Simulation summary

At the PBEsol level, L21 Co2TiGe ((110) biaxial strain, ε = +2%) shows a net magnetization of 0.50 Bohr magnetons per atom. Experiment gives Co2TiGe (Fm-3m) a net moment of 0.497 μB/atom (roughly, at 2 K, by SQUID magnetometry, on a polycrystal).

According to WC, Cu5Co (space group Cmmm) has a net magnetization of 0.21 Bohr magnetons per atom.

At the optB86b-vdW level, RuCo3 (space group R-3m) shows a net magnetization of 1.10 Bohr magnetons per atom.

According to HSE12s, CoAgP (space group F-43m) has a net magnetization of 0.73 Bohr magnetons per atom.

According to BEEF-vdW, Al3Ti3In2 (space group Amm2) (on the lattice of Mg3Ti3In2) has a net magnetization of 0.06 Bohr magnetons per atom.

At the HSE06 level, CrCu2ScN (space group P4/mmm) (remark: doubtful: a reported test of magnetic order or of stability may not show what is said of it) shows a net magnetization of 0.57 Bohr magnetons per atom.

According to LDA, MoTiS3Te (space group P3m1) (at p = 4 GPa) has a net magnetization of 0.00 Bohr magnetons per atom.

According to HSEsol, AlFeRh2 (space group P4/mmm) has a net magnetization of 1.13 Bohr magnetons per atom.

At the rVV10 level, CuC2N2O2 (space group P-1) (remark: not the ground state) shows a net magnetization of 0.14 Bohr magnetons per atom.

According to rev-vdW-DF2, NiFe5 (space group P4/mmm) (uniaxial [001] strain of +3%, laterally clamped) (remark: not the ground state) has a net magnetization of 2.15 Bohr magnetons per atom.

According to PBEsol, MnSbO2I (space group P2_1/m) (lattice parameters set to CdSbO2I values) has a net magnetization of 1.00 Bohr magnetons per atom.

At the PBEsol level, Mn2YGe2 (space group I4/mmm) shows a net magnetization of 0.77 Bohr magnetons per atom.

According to WC, ZrFe4Pd (space group F-43m) has a net magnetization of 1.36 Bohr magnetons per atom.

At the PBEsol+SOC level, Y2FeZnO6 (space group R-3) (on the lattice of La2FeZnO6) shows a net magnetization of 0.20 Bohr magnetons per atom.

At the PBEsol level, RuCs2BrCl5 (space group I4mm) shows a net magnetization of 0.22 Bohr magnetons per atom.

According to LDA, Pd5AgV2 (space group I4/mmm) (lattice parameters set to V2NiPd5 values) has a net magnetization of 0.42 Bohr magnetons per atom.